BaAl4 (I4/mmm) / DFT-LDA / DOS near EF (about ±0.2 eV) 0.268 states/eV per atom
corundum vanadium(III) oxide (R-3c) / DFT-LDA / DOS near EF (about ±0.2 eV) 0.970 states/eV per atom / maximum spin magnetic moment on a single atom 0.426 Bohr magnetons [observed: ordered moment = 1.2 μB (for V)]
NbRh (P4/mmm) / optB88-vdW / DOS near EF (about ±0.2 eV) 0.860 states/eV per atom / mean carrier speed at the Fermi energy 5.955 10⁵ m/s
hexagonal vanadium disilicide / GGA-PBE / DOS near EF (about ±0.2 eV) 0.587 states/eV per atom / G_VRH 148.4 GPa / E_VRH 347.0 GPa / C11 366.3 GPa / C12 56.18 GPa / C13 74.52 GPa [observed: shear modulus = 142 GPa, Young's modulus = 342.6 GPa (single crystal, Hill average of measured single-crystal elastic constants), C11 = 357.8 GPa (experimental value quoted from Chu et al. 1996), C12 = 50.6 GPa (experimental value quoted from Chu et al. 1996), C13 = 68.1 GPa (experimental value quoted from Chu et al. 1996)]
ScNbS3 (R-3) / SCAN (remark: doubtful) / DOS near EF (about ±0.2 eV) 0.504 states/eV per atom
K2PbSiO4 (Pmmm) / PBE+D3(BJ) / DOS near EF (about ±0.2 eV) 0.256 states/eV per atom
MoReS4, 2D sheet, -0.8% biaxial strain in its plane / GGA-PBE / DOS near EF (about ±0.2 eV) 0.519 states/eV per atom / strain energy 1.103 meV/atom / average in-plane stress (tensile positive) -0.878 N/m
rock-salt gallium(III) arsenide (Fm-3m) / DFT-LDA / DOS near EF (about ±0.2 eV) 0.533 states/eV per atom / mean carrier speed at the Fermi energy 9.754 10⁵ m/s / G_VRH 25.86 GPa / E_VRH 70.65 GPa / E − EWZ 259.9 meV/atom [observed: GaAs (F-43m): shear modulus = 46.6 GPa, Young's modulus = 116 GPa]
ScGe2GaTe5 (P3m1) / DFT-LDA / DOS near EF (about ±0.2 eV) 0.376 states/eV per atom
NbWS3Se (P3m1), -0.8% biaxial strain in the (0001) plane / DFT-LDA / DOS near EF (about ±0.2 eV) 0.438 states/eV per atom
CoAuCuIn (F-43m), -3.6% biaxial strain in the (110) plane / GGA-PBE / DOS near EF (about ±0.2 eV) 0.625 states/eV per atom / mean carrier speed at the Fermi energy 4.720 10⁵ m/s / spin polarisation of the electronic states near the Fermi level -18.29 % / maximum spin magnetic moment on a single atom 0.404 Bohr magnetons
cubic perovskite lead metagermanate / vdW-DF2 (remark: doubtful) / DOS near EF (about ±0.2 eV) 0.147 states/eV per atom
Rb4VS4 (P-43m) / r2SCAN meta-GGA / DOS near EF (about ±0.2 eV) 0.579 states/eV per atom / spin polarisation of the electronic states near the Fermi level 100 % / maximum spin magnetic moment on a single atom 1.079 Bohr magnetons
alpha-zirconium, +3% biaxial strain in the (10-10) plane / DFT-LDA / DOS near EF (about ±0.2 eV) 1.207 states/eV per atom / mean carrier speed at the Fermi energy 3.083 10⁵ m/s
monosilane (Cmcm), on the lattice of GeH4 / GGA-PBEsol / DOS near EF (about ±0.2 eV) 0.145 states/eV per atom
Ti2AgIn (P4mm), -1% uniaxial strain along [100] / DFT-LDA / DOS near EF (about ±0.2 eV) 0.965 states/eV per atom / mean carrier speed at the Fermi energy 2.688 10⁵ m/s / strain energy -1.055 meV/atom / applied uniaxial stress (σ > 0 for tension) 1.553 GPa
ordered SnS0.5Se1.5 (P3m1) / PBE+D3(BJ)+SOC / DOS near EF (about ±0.2 eV) 0.405 states/eV per atom
infinite-layer CaCuO2 / AM05 / DOS near EF (about ±0.2 eV) 0.182 states/eV per atom / mean carrier speed at the Fermi energy 6.506 10⁵ m/s
Cd2PbSnS4 (Cmmm), on the lattice of Hg2PbSnS4 / GGA-PBE / DOS near EF (about ±0.2 eV) 0.168 states/eV per atom
ordered Ag2Sb0.5As0.5 (P4mm), -3% uniaxial strain along [100] / GGA-PBEsol / DOS near EF (about ±0.2 eV) 0.414 states/eV per atom
fcc cobalt / r2SCAN meta-GGA / DOS near EF (about ±0.2 eV) 0.647 states/eV per atom / mean carrier speed at the Fermi energy 5.387 10⁵ m/s / spin polarisation of the electronic states near the Fermi level -60.91 % / G_VRH 111.1 GPa / E_VRH 284.5 GPa / C11 293.5 GPa [observed: Young's modulus = 199.7 GPa (β (fcc), 298 K), C11 = 225 GPa (298 K); Co (P63/mmc): shear modulus = 75 GPa]
HfNb2TiC4 (C2/m), -1.2% biaxial strain in the (001) plane / GGA-PBE / DOS near EF (about ±0.2 eV) 0.310 states/eV per atom / strain energy 6.356 meV/atom / half-trace of the in-plane stress tensor (compression negative) -7.698 GPa
TaMo3As4 (P-6m2) / MS2 / DOS near EF (about ±0.2 eV) 0.369 states/eV per atom
strontium subnitride (R-3m), on the lattice of Ba2N / r2SCAN+D3(BJ) / DOS near EF (about ±0.2 eV) 0.282 states/eV per atom / mean carrier speed at the Fermi energy 5.405 10⁵ m/s
RuNbN2 (R-3m), on the lattice of CrNbN2 / LDA (VWN) / DOS near EF (about ±0.2 eV) 0.379 states/eV per atom / mean carrier speed at the Fermi energy 5.570 10⁵ m/s
Mn2Co2N (Cmmm) / GGA-PBEsol / DOS near EF (about ±0.2 eV) 0.724 states/eV per atom / spin polarisation of the electronic states near the Fermi level 39.00 % / maximum spin magnetic moment on a single atom 2.069 Bohr magnetons
WC-type niobium mononitride (P-6m2), +2.25% shear strain between [0001] and [1-100] / r2SCAN+rVV10 / DOS near EF (about ±0.2 eV) 0.085 states/eV per atom / strain energy 3.962 meV/atom / shearing stress (τ) 5.116 GPa
CeAuSn (P6_3mc), +2% uniaxial strain along [0001], other dimensions held / RPBE / DOS near EF (about ±0.2 eV) 2.486 states/eV per atom / spin polarisation of the electronic states near the Fermi level 95.93 % / maximum spin magnetic moment on a single atom 0.794 Bohr magnetons
Sr3Ca3Au2ZnHg (Amm2), +2.4% biaxial strain in the (001) plane / DFT-LDA (remark: doubtful) / DOS near EF (about ±0.2 eV) 0.602 states/eV per atom
SbGaB2N4 (Amm2) / GGA-PBEsol / DOS near EF (about ±0.2 eV) 0.108 states/eV per atom
CsCl-type VMn / DFT-LDA / DOS near EF (about ±0.2 eV) 0.359 states/eV per atom / mean carrier speed at the Fermi energy 5.350 10⁵ m/s
WMo2 (P-3m1) / GGA-PBE / DOS near EF (about ±0.2 eV) 0.557 states/eV per atom